Simulation summary

MACE-MPA-0 (machine-learned potential) predicts that Sr2Y2Ag2SeSTe4 (Amm2) has an elastic Debye temperature of 211.6 K. HSE06 predicts that GaPt2V (P63/mmc) has a net magnetic moment of 0.56 μB per atom. In experiments on ZrCaO3 (Pnma), the formation enthalpy is -1767 kJ/mol, or -3.662 eV/atom (298 K, Kubaschewski's thermochemical tables). PBEsol gives cubic perovskite ZrCaO3 a formation energy of -3.19 eV per atom. SG4 predicts that CuLaCaSe3 (P21/m) (remark: doubtful: it includes the strain energy of another functional's geometry) has a formation energy of -1.48 eV per atom. PBEsol predicts that GaAlCu2O4 (P-6m2) (superlattice period 2 + 2) has a formation energy of -1.74 eV per atom. vdW-DF3-opt2 predicts that HgAuCsTe2 (Cmme) (remark: doubtful: it includes the strain energy of another functional's geometry) has a formation energy of -0.41 eV per atom. r2SCAN gives Ga2ZnIr4Fe (P4/mmm) a longitudinal speed of sound in a polycrystal of 5.015 km/s, a transverse speed of sound in a polycrystal of 2.625 km/s and an elastic Debye temperature of 366.0 K. r²SCAN+rVV10 gives CoTi2Sb (P21/m) a density of states within about 0.4 eV of the Fermi level of 0.709 states/eV per atom. r2SCAN predicts that Ag4SiGeS2Te4 (Cm) (superlattice period 1 + 1) (remark: doubtful: the gap is so narrow that the bands may be inverted) has a mean electron effective mass of 0.14 electron masses. r2SCAN gives NiCoIr2Cr2 (Pm) (superlattice period 1 + 1) a formation energy of 0.03 eV per atom. r2SCAN gives Ta2Ti2C3 (C2/m) a volume of 12.0 Å³ per atom. HSE06 gives MnCuNaTeSe (P3m1) (superlattice period 3 + 3) a formation energy of -0.79 eV per atom.